{"formula": "hexagonal YSH", "sg": "P63/mmc, hexagonal", "case": "biaxially strained by -1% in the (11-20) plane", "xc": "SCAN+rVV10", "theoretical Eg^dir [eV]": 2.415}
{"formula": "orthorhombic TiNbWCu", "sg": "Pmmm, orthorhombic", "xc": "rev-vdW-DF2", "mean density of states in a window of roughly ±0.2 eV centred on EF [states/eV per atom]": 0.865, "Fermi velocity averaged over the Fermi surface [10⁵ m/s]": 3.787}
{"formula": "NiAs-type CoS", "sg": "P63/mmc", "xc": "LDA", "mean density of states in a window of roughly ±0.4 eV centred on EF [states/eV per atom]": 0.857}
{"formula": "Ba4TeSI2", "sg": "P2/m", "xc": "r2SCAN", "mean atomic volume [Å³/atom]": 40.6}
{"formula": "orthorhombic Ba2Ta2O7", "sg": "Cmcm, orthorhombic", "case": "under 20 GPa pressure", "xc": "r2SCAN", "total (electronic + ionic) dielectric constant": 22.7}
{"formula": "orthorhombic MgRuSn", "sg": "Pmmm, orthorhombic", "xc": "r2SCAN", "min. optical phonon freq. at Γ (imag. as negative) [cm^-1]": 129.8}
{"formula": "monoclinic CdZn2SSe2", "sg": "Cm, monoclinic", "case": "+1% [100] uniaxial strain", "xc": "PBEsol", "theoretical band-gap energy [eV]": 0.96}
{"formula": "HfZr2TiO8", "sg": "P-42m", "xc": "RS-DDH", "theoretical Eg^dir [eV]": 5.418}
{"formula": "rhombohedral RhAl4", "sg": "R-3m, rhombohedral", "xc": "HSE06", "min. optical phonon freq. at Γ (imag. as negative) [cm^-1]": 95.76}
{"formula": "Nb4C2SeSTe2", "sg": "Cm", "case": "+1.5% biaxial strain in the (100) plane", "xc": "rVV10", "min. optical phonon freq. at Γ (imag. as negative) [cm^-1]": 87.70}
{"formula": "monoclinic Cd3PCl3", "sg": "Pm, monoclinic", "xc": "PBEsol", "remark": "doubtful", "total (electronic + ionic) dielectric constant": 8.3}
{"formula": "tetragonal In4GaAs4Sb", "sg": "I-4m2, tetragonal", "case": "biaxially strained by -0.75% in the (001) plane", "xc": "r2SCAN", "theoretical band-gap energy [eV]": 0.00}
{"formula": "ZrV2S4Se2", "sg": "P-3m1", "case": "-2.25% biaxial strain in the (0001) plane, other dimensions held", "xc": "rVV10+SOC", "mean density of states in a window of roughly ±0.2 eV centred on EF [states/eV per atom]": 0.374, "largest on-site spin moment [Bohr magnetons]": 1.061, "max. abs. orbital moment on a single atom [Bohr magnetons]": 0.010}
{"formula": "tetragonal MoPtAl2", "sg": "P4/mmm, tetragonal", "case": "biaxially strained by -3% in the (001) plane", "xc": "r2SCAN", "remark": "without LO-TO splitting", "highest optical phonon frequency at Γ [cm^-1]": 364}
{"formula": "tetragonal TiCoPtAl", "sg": "I-4m2, tetragonal", "xc": "RPA@r2SCAN", "E_form [eV per atom]": -0.76}
{"formula": "InAl7N5AsP2", "sg": "Pm", "case": "+2% uniaxial strain along [010]", "xc": "PBEsol", "remark": "without LO-TO splitting", "highest optical phonon frequency at Γ [cm^-1]": 712}
{"formula": "Li2BaCaP2", "sg": "P-3m1", "xc": "MACE-MPA-0 (machine-learned potential)", "min. optical phonon freq. at Γ (imag. as negative) [cm^-1]": 85.65}
{"formula": "InSnSb", "sg": "P3m1", "case": "-1.5% uniaxial strain along [0001]", "xc": "HSE06", "remark": "without LO-TO splitting", "highest optical phonon frequency at Γ [cm^-1]": 128}
{"formula": "orthorhombic W2TiMoSe8", "sg": "Pmm2, orthorhombic", "case": "shear strain of +2.25% between the [010] and [100] directions", "xc": "rVV10", "min. optical phonon freq. at Γ (imag. as negative) [cm^-1]": 19.53}
{"formula": "tetragonal Cr3WSb8", "sg": "P422, tetragonal", "xc": "r2SCAN", "theoretical density [g/cm3]": 8.322, "average distance from each atom to its closest neighbor [Å]": 2.875, "lattice constant a [Å]": 6.622, "c [Å]": 5.978, "average distance between Cr and its 10 nearest neighbours [Å]": 2.946, "average distance between W and its 10 nearest neighbours [Å]": 2.882}
{"formula": "hexagonal Zr3Cd3Cu2", "sg": "P-62m, hexagonal", "xc": "PET-OMAD-S (machine-learned potential)", "remark": "doubtful: it relaxed to a cell whose proportions differ from the given one's by over 8%", "E_form [eV per atom]": -0.15}
{"formula": "rhombohedral TiV2MoO6", "sg": "R3, rhombohedral", "xc": "r2SCAN", "remark": "doubtful", "mean atomic volume [Å³/atom]": 10.4}
{"formula": "trigonal SrCr2Sb2", "sg": "P-3m1, trigonal", "xc": "HSE06", "bulk elastic modulus [GPa]": 46}
{"formula": "spinel TiS2", "expt.": "TiS2 (C2/m): volume 39.12 Å³/atom (diffraction)", "xc": "PET-OMat-S (machine-learned potential)", "mean atomic volume [Å³/atom]": 19.8}